wurtzite ZnTe [P63mc] by PBEsol => volume 28 Å³ per atom [experimental value: volume 27.59 Å³/atom (diffraction)]